Task: estimate the MS-PBEl result for SnSi7 in R3.
Answer: mean atomic volume 19.7 A^3/atom

Q: What does BEEF-vdW give for ScPtZn in P-62m?
A: The average DOS within approximately ±0.2 eV of the Fermi level is 0.801 states/eV per atom.

Q: What does mBEEF give for ZrSnSe3Te in P3m1?
A: The average DOS within approximately ±0.2 eV of the Fermi level is 0.175 states/eV per atom.

Task: estimate the HISS result for B4CO4 in I-4.
Answer: C13 149.2 GPa, C33 517.0 GPa, C44 310.8 GPa, VRH Poisson's ratio 0.160, longitudinal wave velocity of the polycrystalline aggregate 13.54 km/s and speed of sound (shear waves, polycrystal) 8.613 km/s

Task: estimate the HSE06 result for BaSe2 in I4/mcm.
Answer: density 5.186 g/cm³, average nearest-neighbour interatomic distance 2.718 Å, length of lattice vector a 6.652 Å, unit-cell edge length c 8.549 Å and average distance from the Ba site to its 8 nearest neighbors 3.382 Å
As measured, BaSe2 (ThC2 type, C2/c) has a density of 4.94 g/cm³ (X-ray diffraction).

Task: estimate the PBEsol result for Ag2HgGeSe4 in I-4.
Answer: C44 19.88 GPa, VRH Poisson's ratio 0.381, longitudinal wave velocity of the polycrystalline aggregate 3.414 km/s, speed of sound (shear waves, polycrystal) 1.497 km/s and Debye temperature from elastic constants 170.2 K

Task: estimate the r²SCAN+D3(BJ) result for ZnPS3 in R-3.
Answer: calculated electronic band gap 2.59 eV
Measurements on ZnPS3 (C2/m) find an optical gap of 3.4 eV.

Task: estimate the rMGGAC result for SrRhO6I in P312 (remark: doubtful).
Answer: direction-averaged hole mass mh (harmonic mean) 4.198 m0

Task: estimate the TPSS result for L10 NiFe in P4/mmm (under +3.6% shear between [001] and [100]).
Answer: net magnetic moment μ 1.63 μ_B/atom
As measured, unstrained Fe0.5Ni0.5 (alloy, Fm-3m) has a saturation moment per atom of 1.69 μB (experimental value quoted from Swartzendruber et al.).

Q: What does r2SCAN give for B4N3P in Pm?
A: The mean first-shell distance at the B site is 1.638 Å.

Q: What does PBEsol give for Ag4Se3 in I41/amd?
A: The E_f is 0.10 eV per atom.

Task: estimate the PBEsol result for Cu4TiTe4 in I-42m.
Answer: C44 33.45 GPa, Γ-point frequency of the computational cell's topmost phonon branch 282.4 cm⁻¹, VRH Poisson's ratio 0.302, longitudinal wave velocity of the polycrystalline aggregate 3.960 km/s, speed of sound (shear waves, polycrystal) 2.108 km/s and Debye temperature from elastic constants 246.8 K